First-principles data

When BaSr3Ni4Si4 (space group I4mm) (+0.75% biaxial strain in the (100) plane) is calculated with optPBE-vdW, the calculated band gap Eg is 0.0 eV.
When Al₃In₂N₃P₂ (space group R3m, rhombohedral) (with the lattice vectors of Ga₂Al₃N₃P₂) is calculated with hybrid DFT (HSE06), the calculated band gap Eg is 0.0 eV.
When Pt4Si3Ge (space group Pm) is calculated with hybrid DFT (HSE06), the calculated band gap Eg is 0.0 eV.
We ran hybrid DFT (HSE06) on ScRbGeBr₃Cl₃ (space group P1, triclinic) and found that its calculated band gap Eg is 4.1 eV.
We ran HSE12 on HRhTe2 (space group Pmn21) and found that its calculated band gap Eg is 0.0 eV.
When Sn₄SSe₂Te (space group P4/mmm, tetragonal) is calculated with TASK, the calculated band gap Eg is 0.0 eV.
We ran sX-LDA on BeRbP (space group P6₃/mmc, hexagonal) (with the lattice vectors of KBeP) and found that its calculated band gap Eg is 1.2 eV.
When NiTaB₄ (space group Cmmm, orthorhombic) is calculated with hybrid DFT (HSE06), the calculated band gap Eg is 0.0 eV.
We ran hybrid DFT (HSE06) on CaAl2Si2-type Mg₂BaAs₂ and found that its calculated band gap Eg is 1.7 eV.
When SnMn₃Ge₂ (space group P6/mmm, hexagonal) is calculated with TM, the calculated band gap Eg is 0.0 eV.
We ran DFT (PBEsol) on Ag2In2SeSTe2 (space group P1) (remark: doubtful: the gap is so narrow that the bands may be crossed or inverted) and found that its calculated band gap Eg is 0.1 eV.
We ran DFT-LDA on RuNbSi (space group P4/nmm, tetragonal) (with the lattice vectors of NbCoSi) and found that its calculated band gap Eg is 0.0 eV. Experimentally, unstrained RuNbSi (TiFeSi type, oI36, Ima2) has a band gap of 0 eV (a metal, no gap).
We ran PBE0 on VSr₃PO₈ (space group R3m, rhombohedral) (under an applied pressure of 10 GPa) and found that its calculated band gap Eg is 6.6 eV.
We ran DFT (r2SCAN) on MoV₆ (space group R3̄, rhombohedral) (-3% biaxial strain parallel to (0001)) and found that its calculated band gap Eg is 0.0 eV.
When NH₄I (space group Imm2, orthorhombic) (with the lattice vectors of NH₄At) is calculated with PBEsol+SOC, the calculated band gap Eg is 3.3 eV.
We ran GLLB-SC on Mg₂CaN₂ (space group P3̄m1, trigonal) (-2.25% uniaxial deformation along [0001]) and found that its calculated band gap Eg is 4.3 eV. Experimentally, unstrained Mg2CaN2 (trigonal P-3m1) has a band gap of 3.2 eV (powder, 300 K, diffuse reflectance).
When Cs3Ag2Cl2Br3 (space group I4/mmm) (+2% uniaxial strain along [110], other dimensions held) is calculated with DD-r2SCANH+SOC, the calculated band gap Eg is 5.4 eV.
We ran PBE0 on Sr2SeH2 (space group I4/mmm) (+2.25% shear strain between [110] and [001]) and found that its calculated band gap Eg is 3.8 eV.
We ran DD-RSH-CAM on Cs3AgMoWO8 (space group P3m1) and found that its calculated band gap Eg is 8.0 eV.
We ran GW (G0W0@r2SCAN) on BaAsH (space group P2₁/m, monoclinic) and found that its calculated band gap Eg is 1.5 eV.
When Ca₂SrSSe₂ (space group Immm, orthorhombic) is calculated with hybrid DFT (HSE06), the calculated band gap Eg is 3.0 eV.
We ran DFT-LDA on BaZn2O3 (space group Immm) and found that its calculated band gap Eg is 1.7 eV.
We ran PBEsol+SOC on La2FeZnO6 (space group R-3) (at 10 GPa) and found that its calculated band gap Eg is 0.0 eV.
We ran DD-r2SCANH on ScBiO₃ (space group R3̄, rhombohedral) and found that its calculated band gap Eg is 3.9 eV.
We ran MS0 on CuLaTe₂ (space group Pmma, orthorhombic) (remark: doubtful: the gap is so narrow that the bands may be crossed or inverted) and found that its calculated band gap Eg is 0.1 eV.
We ran PBE0-1/3 on InScY₂N₄ (space group Pmm2, orthorhombic) (-1.2% uniaxial deformation along [001]) and found that its calculated band gap Eg is 3.2 eV.
When Ta3Mo5 (space group C2) is calculated with AM05, the calculated band gap Eg is 0.0 eV.
When Al₂InScN₄ (space group C2/m, monoclinic) is calculated with B3PW91, the calculated band gap Eg is 3.5 eV.
We ran N12-SX on ordered Mg₀.₇₅Zn₀.₂₅O (space group Pm3̄m, cubic) (-1% biaxial strain parallel to (001)) and found that its calculated band gap Eg is 4.2 eV.
When Ga₅N₃O₃ (space group Pmm2, orthorhombic) is calculated with hybrid DFT (HSE06), the calculated band gap Eg is 3.3 eV.
We ran hybrid DFT (HSE06) on Sn₆AuNi₅ (space group R3̄, rhombohedral) (under an applied pressure of 8 GPa) and found that its calculated band gap Eg is 0.0 eV.
When AlGeS (space group R-3m) is calculated with r2SCAN0, the calculated band gap Eg is 1.9 eV.